DFT results

Task: estimate the LDA result for Th2Si3S (Cmcm, #63).
Answer: ΔEf -0.97 eV atom⁻¹

Task: estimate the r²SCANh result for AgIn8GaAl6O24 (P-6m2, #187).
Answer: ΔEf -2.26 eV atom⁻¹

Q: What does HSE give for Zn5OS4 (I-4, #82)?
A: The calculated band gap is 2.47 eV.

Task: estimate the r²SCAN result for MnAl2GeN4 (Pmn21, #31).
Answer: maximum atomic magnetic moment μ_max 3.92 μ_B, magnetization 0.00 T and energy gain of the FM state over the most stable alternative spin configuration -22 meV per magnetic atom

When CuInSe2 (I-42d) is measured, the volume is 24.30 Å³/atom (293 K, diffraction).
Task: estimate the r²SCAN+rVV10 result for copper indium diselenide (CuInSe2) (P3m1, #156).
Answer: average volume per atom 22.0 Å³/atom

Task: estimate the r²SCAN+U result for LiMoO2 (Pmmn, #59).
Answer: calculated E_gap with SO coupling 3.28 eV

Q: What does HSE give for CeBiHf10O24 (P1, #1)?
A: The calculated band gap is 1.52 eV.

Q: What does r²SCAN give for La5Co12Al54 (P6/mmm, #191)?
A: The volumetric mass density is 3.87 g/cc, the formation energy with respect to competing phases is 6 meV atom⁻¹, the cohesive energy is 4.20 eV atom⁻¹ and the electronic DOS g(EF) is 0.12 per eV per atom.

Task: estimate the r²SCAN result for the (110) surface of CaHfO3 (P42mc).
Answer: surface formation energy 2.65 J/m^2

Q: What does r²SCAN give for Co9ZnGe2 (P63/mmc, #194)?
A: The magnetization M is 1.21 μB per atom.

Measurements on Na2B6O10 (phase not stated) find a formation enthalpy of -1101.4 kcal/mol (298 K).
Q: What does r²SCAN+rVV10 give for sodium triborate (NaB3O5) (Pna21, #33)?
A: The ΔEf is -2.58 eV atom⁻¹.

Q: What does r²SCAN give for Hf5PbSnB8 (P-6m2, #187)?
A: The volumetric mass density is 11.32 g/cc, the formation energy with respect to competing phases is 32 meV atom⁻¹, the cohesive energy is 6.71 eV atom⁻¹ and the electronic DOS g(EF) is 0.17 per eV per atom.